crystal & symmetry & functional & remark & K_0 [GPa] & observed \\
\hline
Ba2AlNbO6 & Fm-3m & DFT (PBEsol) & - & 173 & - \\
KLiS (potassium lithium sulfide) & #187 & optPBE-vdW & - & 28 & - \\
Cd2Zn3S3Te2 & #160 & DFT (PBEsol) & - & 56 & - \\
BaCdAl2Si (barium cadmium aluminum silicide) & #44 & DFT (PBEsol) & - & 59 & - \\
Ni2Pd7 & Fmmm & DFT (PBEsol) & - & 205 & - \\
RbRhTe2 (rubidium rhodium telluride) & #166 & PET-MAD-S 1.6 (machine-learned potential) & - & 40 & - \\
Ca2Sb2O7 & #2 & PET-OMat-S (machine-learned potential) & - & 74 & Ca2Sb2O7 (Imma): bulk modulus = 154.6 GPa (295 K, high-pressure X-ray diffraction to 9.23 GPa) \\
Sr2MgTe3 (strontium magnesium telluride) & #164 & PET-OMat-S (machine-learned potential) & - & 36 & - \\
Ca2IrGaN (calcium iridium gallium nitride) & #123 & DFT (PBEsol) & - & 88 & - \\
Y4Ru3In & P4/mmm & PET-OMat-S (machine-learned potential) & - & 94 & - \\
MoSiC2 & #31 & MACE-MPA-0 (machine-learned potential) & doubtful: the cell is unstable against strain in DFT & 152 & - \\
Cs2LiAlCl6 (cesium lithium aluminum chloride) & #225 & PET-OMAD-S+D3(BJ) (machine-learned potential) & - & 29 & - \\
GaAlPBi & P3m1 & PET-OMat-S (machine-learned potential) & - & 48 & - \\
Zr2PdIrCu2In2 & #115 & DFT (PBEsol) & - & 156 & - \\
CaCdSi & P63/mmc & hybrid DFT (HSE06) & - & 50 & - \\
La2Co4SiGe3 & Amm2 & DFT (PBEsol) & doubtful: it relaxed to a cell whose proportions differ from the given one's by over 8% & 125 & - \\
Cs3NaW2O8 (cesium sodium tungsten oxide) & #164 & DFT (PBEsol) & - & 26 & - \\
RbTlInNbTe4 & I222 & DFT (PBEsol) & - & 17 & - \\
Ca2Al3InO8 & Pm & MACE-MPA-0 (machine-learned potential) & - & 137 & - \\
intermetallic MgZrIrRh & #216 & DFT (PBEsol) & - & 179 & - \\
Ga5P3AsSb & #160 & GFN1-xTB (tight binding) & - & 63 & - \\
InSn3C3N & Pm & DFT (PBEsol) & - & 135 & - \\
CuNiSb (copper nickel antimonide) & #216 & hybrid DFT (HSE06) & - & 121 & - \\
cubic SrF2 & #225 & DFT (r2SCAN) & - & 75 & bulk modulus = 70 GPa (cubic, polycrystal, 293 K) \\
Cs2TiBr4Cl2 & I4/mmm & optB88-vdW & - & 15 & - \\
SnGePb6 & #156 & hybrid DFT (HSE06) & - & 33 & - \\
ZrCuAl5 & P4/mmm & PET-OMAD-S (machine-learned potential) & - & 96 & - \\
Ni4SnSiO8 & #216 & rigid-ion Morse (force field) & - & 161 & - \\
CuAl2Se3I & #8 & SevenNet-0 (machine-learned potential) & - & 36 & - \\
TaTi2Mo9 & Immm & DFT (PBEsol) & - & 244 & - \\
La3P2Te & #71 & hybrid DFT (HSE06) & - & 71 & - \\
intermetallic AlNbPt2 & #123 & hybrid DFT (HSE06) & - & 232 & - \\